First-principles data

## B2 CoAl (Pm-3m), +2% (111) biaxial strain
AM05 results
remark: without LO-TO splitting
ω$_{max}$(Γ): 354 1/cm

## B$_{3}$As$_{2}$Sb (P3m1)
WC results
calculated band gap: 0.64 eV

## CdZn$_{5}$Se$_{2}$Te$_{4}$ (P3m1)
hybrid DFT (HSE06) results
calculated band gap: 1.61 eV

## RbCsZn$_{2}$As$_{2}$ (P-3m1)
optB88-vdW results
remark: doubtful: the gap is so narrow that the bands may be inverted
electron effective mass m*: 0.03 m_e

## HfZr3V4Ge4 (I4mm)
HISS results
density of electronic states g(E) within roughly 0.4 eV on either side of the Fermi level: 0.317 states/eV per atom

## Ti2TaNbRu4 (P4/mmm)
MACE-MPA-0 (machine-learned potential) results
ΔH$_{f}$: -0.52 eV/atom

## PdPt3 (I4/mmm), on the lattice of PdCu3
DFT (r2SCAN) results
remark: without LO-TO splitting
ω$_{max}$(Γ): 319 1/cm

## ZrSe$_{2}$ (R-3m), pressure: 3 GPa
HSE06+D3(BJ) results
calculated band gap: 0.47 eV
expt.: ZrSe2 (P-3m1) at ambient pressure: band gap = 1.18 eV

## HgCdTe2 (Pmc21)
DFT-PBEsol results
remark: without LO-TO splitting
ω$_{max}$(Γ): 150 1/cm

## Sr$_{2}$CaPbTe$_{4}$ (P2/m)
DFT-PBEsol results
average volume per atom: 34.3 Å³/atom

## monoclinic ordered Nb₂CSe₀.₅S₀.₅Te (#8), (100) biaxial strain, ε = +1%
DFT (r2SCAN) results
remark: doubtful
density of electronic states g(E) within roughly 0.2 eV on either side of the Fermi level: 0.175 states/eV per atom

## CaH2 (Fm-3m)
TPSS results
average volume per atom: 13.1 Å³/atom
expt.: CaH2 (Pnma): volume = 12.23 Å³/atom (293 K, diffraction)

## rocksalt MgSe
DFT-PBEsol results
energy difference ΔE with respect to the wurtzite phase: -44.40 meV atom⁻¹

## Zn$_{5}$MgS$_{6}$ (C2/m)
DFT-PBEsol results
remark: doubtful
hole effective mass (harmonic mean over directions): 0.505 m_e

## HfZr$_{4}$ (Immm)
r²SCAN+SOC results
density of electronic states g(E) within roughly 0.2 eV on either side of the Fermi level: 0.813 states/eV per atom

## Heusler VNi$_{2}$Al
DFT-PBEsol results
average volume per atom: 11.8 Å³/atom

## Sr2BN2H (R-3m)
DFT-PBEsol results
static dielectric constant: 10.4

## Cu$_{2}$SnSb (R-3m)
DFT (r2SCAN) results
remark: doubtful: it relaxed to a cell whose proportions differ from the given one's by over 8%; without LO-TO splitting
ω$_{max}$(Γ): 158 1/cm

## Sr$_{2}$Ca$_{4}$TeS$_{5}$ (C2)
DFT-PBEsol results
calculated band gap: 1.86 eV

## Tl$_{2}$Se$_{3}$ (C2/c)
DFT-PBEsol results
density of electronic states g(E) within roughly 0.2 eV on either side of the Fermi level: 0.555 states/eV per atom

## Ag1 Al4 Co4 Ru1 (#10)
DFT (LDA) results
calculated band gap: 0.00 eV

## YHf2B6 (P6/mmm)
DFT-PBEsol results
average volume per atom: 10.4 Å³/atom

## LiInSe$_{2}$ (P-4m2)
DFT (r2SCAN) results
crystallographic density D$_{x}$: 4.454 g/cm³
mean NN distance: 2.551 Å
a-axis lattice constant: 4.151 Å
cell parameter along the c axis: 6.052 Å
avg. NN distance at the In site (4 neighbors): 2.604 Å
expt.: LiInSe2 (orthorhombic, Pna21): density = 4.47 g/cm³

## Ba3SrCa2S6 (Cm)
DFT (r2SCAN) results
calculated band gap: 2.56 eV